First-principles data

BiSbOS2, two-dimensional crystal
functional: PBEsol+D3(BJ)
remark: doubtful: it includes the strain energy of another functional's geometry
E_mix (reference: Sb2OS2 and Bi2OS2 sheets of the same type): 2.445 meV per atom

HfWN2 (P-6m2), (11-20) facet, 4.4 Å slab
functional: vdW-DF-cx
remark: doubtful: it includes the strain energy of another functional's geometry
γ_surf: 3.1 J/m^2

TiAu2, slab model of the (001) surface, ~13 Å thick, outermost Au replaced by Hg
functional: DFT-r2SCAN
workfunction: 4.5 eV

hafnium titanate (P-42_1m), neutral oxygen interstitial (O(i)), 24-atom supercell, elemental reference states
functional: LAK
remark: doubtful: it includes the strain energy of another functional's geometry
E_f: 1.5 eV

MoReSe4 (C2/m), two-dimensional crystal, 1 monolayer
functional: PBE+D3(BJ)
workfunction: 4.3 eV

SnGeSi (C2/m), (001) facet, d_slab = 10.6 Å, hydrogen termination
functional: DFT-PBE
surface formation energy with respect to the bulk and H2 molecules: 0.567 J/m^2

VTi3Si4 (Pmmm)
functional: DFT-PBEsol
lattice parameter a: 3.512 angstrom
b lattice parameter: 4.170 angstrom
c: 7.512 angstrom

Al4As3Sb (Cm), (010) facet, 10.3 Å slab
functional: DFT-PBEsol
E_vac − E_VBM: 5.2 eV

AgTaS3 (Pnma)
functional: PET-OMat-S+D3(BJ) (machine-learned potential)
mean atomic volume: 21 Å^3/atom
experiment: AgTaS3 (Cmc21): volume 18.39 Å³/atom (diffraction)

IrPtSi2 (Pmc2_1)
functional: DFT (LDA)
remark: doubtful: it includes the strain energy of another functional's geometry
enthalpy of formation: -0.8 eV per atom

In2AlP2As (P3m1), selenium atom occupying a phosphorus lattice site (Se(P)) (next to 3 Al and 1 In), 1 in every 8 substituted
functional: DFT-PBE
remark: doubtful
energy of substitution: 0.2 eV

MgZnTe2 (P3m1), (11-20) facet, 6.7 Å slab
functional: PW91
remark: doubtful: it includes the strain energy of another functional's geometry
γ_surf: 0.3 J/m^2

yttrium nitride (F-43m), neutral missing nitrogen atom (v(N)), cell size N_atoms = 32
functional: rSCAN
theoretical largest spacing between adjacent energy levels near the Fermi level: 1.317 eV
theoretical HOMO-LUMO gap: 0.000 eV
experiment: undoped YN (Fm-3m): band gap 1.5 eV

InAl2As3 (Imm2), (010) facet, 12.4 Å slab
functional: HSEsol
E_vac − E_CBM: 4.1 eV

Na4IrO4 (I4/m), (001) surface, 4.7 Å film
functional: DFT-PBE
remark: doubtful: it includes the strain energy of another functional's geometry
γ_surf: 0.5 J/m^2

Mg3ZnSn2Si2O12 (R3)
functional: rigid-ion Morse (force field)
bulk modulus B0: 158 GPa

germanium nitride (I-43d)
functional: vdW-DF-cx
theoretical energy band gap: 1.7 eV

pyrite-type germanium dioxide, (001) facet, 4.8 Å slab
functional: MACE-MPA-0 (machine-learned potential)
γ_surf: 1.0 J/m^2

InGaAs2 (Pmn2_1)
functional: DFT-r2SCAN
mean atomic volume: 26 Å^3/atom

MgCd2Cl6 (P-31m)
functional: PBE+D3(BJ)
bulk modulus B0: 21 GPa

yttrium monochloride (R-3m), two-dimensional crystal, number of layers: 3
functional: r2SCAN+D3(BJ)
density of electronic states g(E) within roughly 0.2 eV on either side of the Fermi level: 1.799 states/eV per atom

Ruddlesden-Popper barium orthoplumbate (I4/mmm), (001) facet, 20.1 Å slab
functional: DFT-PBE
E_vac − E_VBM: 4.0 eV

Sn3Si5 (R3)
functional: SevenNet-0 (machine-learned potential)
mean atomic volume: 23 Å^3/atom

2H-aluminum phosphide
functional: DFT-HSE06
theoretical largest spacing between adjacent energy levels near the Fermi level: 2.679 eV
theoretical HOMO-LUMO gap: 2.679 eV
experiment: AlP (zincblende, F-43m): band gap 2.43 eV (300 K, indirect)